DFT results

[r2SCAN+rVV10] C10H10Br2Cu2N2 (P-1): electron DOS mass mde = 8.9 m₀, conduction-band effective DOS at 300 K = 6.7e+20 cm⁻³, energy separation to the next conduction band = 0.00 eV, hole mass = 7.9 m₀, effective hole mass for density of states calculations = 11 m₀, Nv at 300 K = 8.9e+20 cm⁻³
[r2SCAN+rVV10 shifted to the HSE06 gap] GaC4N2H4I3 (P-1): absorption threshold for vertical transitions at α = 1 μm⁻¹ = 3.32 eV, calculated energy difference ΔE (absorption onset minus band gap) = 0.03 eV, absorption threshold for vertical transitions at α = 10 μm⁻¹ = 4.84 eV, optical absorption coefficient for vertical transitions at a wavelength of 589 nm = 0.00 per μm, theoretical maximum power conversion efficiency of a 0.5 μm thick solar cell from direct absorption = 2.1 %
[DFT-r2SCAN] Na2SeO3 (P21/c): rigidity modulus = 22.6 GPa, Young modulus = 56.5 GPa, Poisson's ratio = 0.25, mass per unit volume = 3.49 g/cm³, hydrostatic bulk modulus = 36.4 GPa, universal elastic anisotropy index = 0.32 [measured: density 3.4 g/cm³ (monoclinic)]
[DFT-r2SCAN] YTiAs2 (R-3m): interband part of Im ε(ω) at a photon energy of 0.5 eV = 101, interband part of Im ε(ω) at a photon energy of 0.75 eV = 24, interband part of Im ε(ω) at a photon energy of 1 eV = 11, interband part of Im ε(ω) at a photon energy of 1.25 eV = 9.4, interband part of Im ε(ω) at a photon energy of 1.5 eV = 10, interband part of Im ε(ω) at a photon energy of 2 eV = 12
[r2SCAN + SOC] Li5GaS4 (P21/m): energy separation of the spin-split valence bands = 0.00 meV, valence-band spin-splitting strength αv = 0.00 eV Å, energy separation of the spin-split conduction bands = 0.00 meV, conduction-band spin-splitting constant α = 0.00 eV Å
[DFT-r2SCAN] WNi3 (Pmmn): number of 5d electrons per tungsten atom in filled states = 5.1, normalized first moment of the occupied W 5d projected density of states about EF = -3.65 eV, number of 3d electrons per nickel atom in filled states = 8.8, normalized first moment of the occupied Ni 3d projected density of states about EF = -2.48 eV
[r2SCAN+rVV10] Cs4ScPu3S8 (R-3m): electron effective mass m* = 9.40 m₀
[DFT-r2SCAN] Hf4ZnC2P (P-6m2): interband part of Im ε(ω) at a photon energy of 0.5 eV = 14, interband part of Im ε(ω) at a photon energy of 0.75 eV = 33, interband part of Im ε(ω) at a photon energy of 1 eV = 48, interband part of Im ε(ω) at a photon energy of 1.25 eV = 19, interband part of Im ε(ω) at a photon energy of 1.5 eV = 11, interband part of Im ε(ω) at a photon energy of 2 eV = 6.8
[DFT-r2SCAN] RbLiY2O4 (Cmcm): mean Bader charge on rubidium atoms = 0.80 e, mean Bader charge on lithium atoms = 0.87 e, mean Bader charge on yttrium atoms = 2.16 e, mean Bader charge on oxygen atoms = -1.50 e
[r2SCAN shifted to the HSE06 gap] Dion–Jacobson RbNaCa2Nb4O13: zero-frequency electronic refractive index = 2.05, ε∞ = 4.21, refractive index n (λ = 589 nm) = 2.11, long-wavelength Δn = 0.044, optical birefringence at 589 nm = 0.040, Abbe value = 23
[DFT-r2SCAN] SrCuAl3 (I4mm): CIE 1976 lightness = 80, CIE a* = -1, b* (CIELAB color) = 5, chroma C* = 5
[DFT-r2SCAN] NbIr2Pt (P4/mmm), 193Ir nuclear gamma resonance (NGR) spectrum: δ(Ir) relative to metallic Ir = 0.23 mm/s
[DFT-HSE06] Sr2TiWO6 (P-1): magnitude of the largest W magnetic moment within atomic spheres = 0.72 Bohr magnetons
[DFT-r2SCAN] CePuMg2Hg4 (R-3m): average Bader volume per Ce atom = 21.8 Å^3, average Bader volume per Pu atom = 22.4 Å^3, average Bader volume per Mg atom = 8.2 Å^3, average Bader volume per Hg atom = 33.2 Å^3
[r2SCAN+rVV10] Ba5Sb3H (I4/mcm): mean Bader charge on barium atoms = 1.27 e, mean Bader charge on antimony atoms = -1.87 e, mean Bader charge on hydrogen atoms = -0.76 e
[DFT-r2SCAN] YbPd2SiP (I4mm): calculated energy band gap = 0.00 eV
[DFT-r2SCAN] Hf4AuInN2 (P-6m2): minimum Hf–N interatomic distance = 2.24 Å, minimum Hf–Au interatomic distance = 2.90 Å, minimum Hf–In interatomic distance = 3.07 Å
[DFT-r2SCAN] Yb2Pd2Cd (P4/mbm): ε1 at 633 nm = -7.4, imaginary part of the dielectric function at 633 nm = 16
[DFT-r2SCAN] La3Ir7Ga2 (R-3m), 193Ir nuclear gamma resonance (NGR) spectrum: site-averaged isomer shift δIS (rel. to Ir metal) = 0.62 mm/s
[DFT-r2SCAN] NiPd2Sb6 (P-31m): interband part of Im ε(ω) at a photon energy of 0.5 eV = 89, interband part of Im ε(ω) at a photon energy of 0.75 eV = 56, interband part of Im ε(ω) at a photon energy of 1 eV = 49, interband part of Im ε(ω) at a photon energy of 1.25 eV = 46, interband part of Im ε(ω) at a photon energy of 1.5 eV = 42, interband part of Im ε(ω) at a photon energy of 2 eV = 25
[DFT-HSE06] ZnCrO4 (C2/m): calculated energy band gap = 3.59 eV
[r2SCAN+rVV10] CsLiMgS2 (I-4m2): rigidity modulus = 20.3 GPa, Young modulus = 50.0 GPa, Poisson's ratio = 0.23, mass per unit volume = 3.11 g/cm³, hydrostatic bulk modulus = 30.5 GPa, universal elastic anisotropy index = 0.40
[DFT-r2SCAN] Sc5Mg2Pd2Ga (P4/mbm): DOS at the Fermi level = 0.79 per eV per atom
[DFT-HSE06] SnNb2O6 (R3m): calculated energy band gap = 3.15 eV [measured: SnNb2O6 (C2/c): band gap 2.3 eV]